Simulation summary

[evGW0@PBEsol] YNaSSe [Cmm2], on the lattice of YAgSSe: calculated band gap Eg = 3.38 eV
[r2SCAN] Y₂In₂GaN₅ [R3̄m, rhombohedral]: formation enthalpy = -0.74 eV/atom
[vdW-DF-cx] ZrRh2Cu [P4/mmm]: formation enthalpy = -0.61 eV/atom
[r2SCAN] Y2InAlS6 [R3]: CBM effective mass = 0.79 mₑ
[PET-OMAD-S (machine-learned potential)] BaAs [P-6m2], on the lattice of BaSb: lowest q = 0 optical phonon frequency ν_opt (minus sign if imaginary) = 47.78 cm⁻¹
[HSE06] AgCu₂Bi [Pmmn, orthorhombic], lattice fixed to that of InCu₂Bi: electronic density of states near the Fermi level (within about 0.2 eV) = 0.376 states/eV per atom
[MACE-MPA-0 (machine-learned potential)] Ba₂SrZr₃O₉ [P3m1, trigonal]: lowest q = 0 optical phonon frequency ν_opt (minus sign if imaginary) = -105.2 cm⁻¹
[r2SCAN] Ti₆Al₃C₂N [Cm, monoclinic]: electronic density of states near the Fermi level (within about 0.4 eV) = 0.425 states/eV per atom, ω_max(Γ) of the simulation cell = 686.7 cm⁻¹, energy relative to the composition-weighted average of Ti₂AlN and Ti₂AlC in their R3m forms = -9.526 meV atom⁻¹
[HSE06] CaTe₂ [I4/mcm, tetragonal]: calculated smallest direct gap = 1.908 eV
[PBEsol] Pd₂AuInSn [P3m1, trigonal]: electronic density of states near the Fermi level (within about 0.2 eV) = 0.405 states/eV per atom, directionally averaged bare plasma frequency = 6.069 eV, in-plane Drude plasma frequency = 6.666 eV, ωp ∥ c = 4.651 eV, ⟨ρλ⟩ (orientational average) = 11.36 10⁻¹⁶ Ω m², resistivity–mean free path product in the basal plane = 9.950 10⁻¹⁶ Ω m²
[HSE06] Ba₃SrI₄Br₄ [Pm, monoclinic]: calculated band gap Eg = 4.49 eV
[PBEsol] AlAsGeSe [P3m1, trigonal]: directionally averaged hole effective mass (harmonic mean) = 0.343 mₑ
[HSE06+D3(BJ)] Bi₂Te₃ [Pnma, orthorhombic]: formation enthalpy = -0.21 eV/atom [experimental value: Bi2Te3 (R-3m): formation enthalpy = -79.21 kJ/mol (powder, 298 K, EMF of concentration cells)]
[LDA] CrMn2Ni [Fm-3m], +1.2% biaxial strain in the (001) plane (remark: doubtful): average volume per atom = 10.7 Å^3/atom
[HSE06] Sr₂LaNbO₆ [I4/m, tetragonal]: calculated smallest direct gap = 4.883 eV, energy relative to the R3̄ phase = 25.71 meV atom⁻¹
[mBEEF] NaPt₃B [P6/mmm, hexagonal]: formation enthalpy = -0.52 eV/atom
[r2SCAN] Ag₂AlF₅ [Immm, orthorhombic]: calculated band gap Eg = 2.00 eV
[PBEsol] CuGa₃Sb₂Se₂ [P4̄m2, tetragonal], lattice fixed to that of CuGa₃As₂Se₂ (remark: without LO-TO splitting): maximum zone-center phonon frequency (no LO-TO splitting) = 276 cm⁻¹
[r2SCAN] ordered ZnS₀.₅Se₀.₅ [R3m, rhombohedral], (0001) in-plane biaxial strain of +2%, no out-of-plane cell relaxation: average nearest-neighbour interatomic distance = 2.389 Å, minimum first-shell distance around S = 2.347 Å, longest S bond length in the first coordination shell = 2.407 Å
[LDA] NaK₂F₃ [I4/mmm, tetragonal] (remark: doubtful): directionally averaged hole effective mass (harmonic mean) = 3.073 mₑ
[HSE06] Mn2CoAl [F-43m], +3% shear strain between [110] and [001] (remark: doubtful: the run may have ended in a false, metastable or unconverged electronic or spin state): maximum spin magnetic moment on a single atom = 3.813 Bohr magnetons
[PBEsol+SOC] CaLaPdZn [Amm2, orthorhombic]: electronic density of states near the Fermi level (within about 0.2 eV) = 0.759 states/eV per atom, average band velocity magnitude at EF = 3.249 10⁵ m/s
[r2SCAN] ZnMoPt₆ [P4/mmm, tetragonal], lattice fixed to that of MgMoPt₆: intrinsic resistivity at 300 K = 33.1 micro-ohm cm
[r²SCAN+SOC] A15 V3Pt [Pm-3n], +1.5% uniaxial strain along [110], other dimensions held: electronic density of states near the Fermi level (within about 0.2 eV) = 1.325 states/eV per atom, total energy per atom referenced to zero strain = 3.547 meV atom⁻¹, tension-positive uniaxial stress = 5.435 GPa
[PBEsol] Al₃P₂As [P4̄m2, tetragonal]: average volume per atom = 21.2 Å^3/atom
[BEEF-vdW] K₃NaN₄Br₂ [Cm, monoclinic]: calculated band gap Eg = 0.00 eV
[PBEsol] Sn₆STe₅ [P3̄m1, trigonal], lattice fixed to that of Pb₆STe₅: lowest q = 0 optical phonon frequency ν_opt (minus sign if imaginary) = -64.36 cm⁻¹
[GFN1-xTB (tight binding)] InAl₂P₃ [Immm, orthorhombic] (remark: without LO-TO splitting): maximum zone-center phonon frequency (no LO-TO splitting) = 326 cm⁻¹
[HSE06] Ga₃Al₂N₄Sb [R3m, rhombohedral] (remark: doubtful): electronic density of states near the Fermi level (within about 0.2 eV) = 0.089 states/eV per atom
[PET-OMAD-S (machine-learned potential)] MoRh₂Zn [I4/mmm, tetragonal]: K0 = 237 GPa
[PBEsol] Al₄TiSnO₁₀ [Amm2, orthorhombic] (remark: without LO-TO splitting): maximum zone-center phonon frequency (no LO-TO splitting) = 857 cm⁻¹
[PBEsol] ordered CaSe₀.₇₅Te₀.₂₅ [I4/mmm, tetragonal]: K0 = 48 GPa